| compound | space group | system | method | remark | result | experiment |
|---|---|---|---|---|---|---|
| stibioclaudetite (SbAsO3) | - | - | HSE06+D3 | without LO-TO splitting | highest optical phonon frequency at Γ 828 cm⁻¹ | - |
| monoclinic Ba2ZnO2Br2 | C2/m, monoclinic | gap: HSE06, wavelength: 589, thickness: 500 | r²SCAN+rVV10 with independent particles and HSE06's gap, where absorption reaches 1 per μm | by direct transitions alone, 0.08 eV above the indirect gap | photon energy at α = 1 × 10⁴ cm⁻¹ 5.39 eV | - |
| orthorhombic LiMg2TcN4 | Cmc2_1, orthorhombic | - | r²SCAN with independent particles and HSE06's gap, where absorption reaches 1 per μm | - | photon energy at α = 1 × 10⁴ cm⁻¹ 3.36 eV | - |
| rhombohedral CsLa2Te3 | R3m, rhombohedral | - | r²SCAN | - | signed distance to the hull of all other phases (positive above) 20 meV/atom; N(E_F) 0.36 per eV per atom | - |
| NaSrHg2 | Fm-3m | - | r²SCAN | - | V/N 28.4 Å³/atom | - |
| tetragonal Y4O4TeSe | P4/mmm, tetragonal | temperature: 300 | PET-OMat, anharmonic (SCPH), static frequency at 300 K, on a structure that the potential relaxed and DFT didn't | - | lowest static optical phonon frequency at Γ (SCPH, ML potential, 300 K) 25 cm⁻¹ | - |
| C15 LaRh2 | Fd-3m, cubic | - | r²SCAN | - | phonon-limited resistivity at 300 K along the most conductive direction (r2SCAN) 27.71 micro-ohm cm | - |
| Cs2MgZnCl6 | Fm-3m | - | HSE06 | - | formation energy -1.83 eV/atom | - |
| orthorhombic BaSiTe3 | Pnma, orthorhombic | temperature: 300 | Boltzmann equation in PET-MAD, on a structure that the potential relaxed and DFT didn't | - | MLIP-BTE fraction of phonon thermal conductivity arising from intermode tunneling at 300 K 23 %; 4-phonon scattering normalised by total scattering for heat-transporting modes at 300 K (phonon Boltzmann equation, MLFF) 21 %; phonon mean free path at 50% cumulative lattice thermal conductivity at 300 K (BTE, machine-learning potential) 5.4 nm | - |
| TaNbTe2I2 | Imm2 | - | r²SCAN+rVV10 | - | formation energy -0.53 eV/atom | - |
| α-molybdenum trioxide | - | - | HSE06 | - | calculated minimum direct band gap 4.27 eV | MoO3 (orthorhombic alpha-MoO3, Pnma): smallest direct gap = 3.2 eV (nanostructure, diffuse reflectance spectroscopy) |
| cubic LaIn3 | Pm-3m, cubic | - | PBEsol | - | ρ(300 K) 16.0 micro-ohm cm | resistivity = 15.7 μΩ cm (AuCu3 type, single crystal, 300 K, four-probe dc) |
| monoclinic CsCuF4 | C2/c, monoclinic | - | HSE06 | - | calculated minimum direct band gap 3.31 eV | - |
| hexagonal La6YI | P-6m2, hexagonal | - | r²SCAN+rVV10 | - | magnetic moment 0.20 Bohr magnetons per atom | - |
| rhombohedral Na3MoO3F3 | R3, rhombohedral | - | HSE06 | - | calculated band gap 5.59 eV | - |
| trigonal CsTlCO3 | P3m1, trigonal | - | r²SCAN | without LO-TO splitting | highest optical phonon frequency at Γ 1390 cm⁻¹ | - |
| IrTeSe | P3m1 | - | optB86b-vdW | - | density ρ 9.98 g/cm^3; signed distance to the hull of all other phases (positive above) 71 meV/atom; N(E_F) 0.69 per eV per atom | - |
| tetragonal Ta3Ga2 | P4/mbm, tetragonal | - | r²SCAN+rVV10 | - | solar-weighted absorptance of a planar surface 46 %; Q_LSP (−ε′/ε″) at 633 nm 0.00; reflectance R at λ = 633 nm 50 %; luminous transmittance in daylight (10 nm film) 26 %; reflectance difference between polarizations at 633 nm 3 points | - |
| tetragonal Cu2PdWTe4 | P-42m, tetragonal | - | r²SCAN | - | magnetic moment 0.00 Bohr magnetons per atom | - |
| BiSbCI2 | P3m1 | - | r²SCAN+rVV10 | - | formation energy 0.53 eV/atom | - |
| orthorhombic ZrCl4 (zirconium tetrachloride) | Imma, orthorhombic | - | r²SCAN+D4 | - | frequency of the lowest-lying optical mode 36 cm⁻¹; maximum phonon frequency ω_max at Γ (with NAC) 432 cm⁻¹; total bandwidth of hyperbolic dispersion 247 cm⁻¹; lowest polar transverse optical phonon frequency ω_TO 67 cm⁻¹ | - |
| rhombohedral Ba(BH4)2 | R-3, rhombohedral | - | r²SCAN | - | formation energy -0.45 eV/atom | - |
| orthorhombic RbSrPSe2S2 | Pnma, orthorhombic | - | r²SCAN+rVV10 | - | V/N 27.7 Å³/atom | - |
| rhombohedral TlCN | R3m, rhombohedral | - | r²SCAN | - | optical permittivity ε_opt 3.88; frequency of the lowest Γ-point optical mode 67 cm⁻¹; maximum phonon frequency ω_max at Γ (with NAC) 2107 cm⁻¹ | - |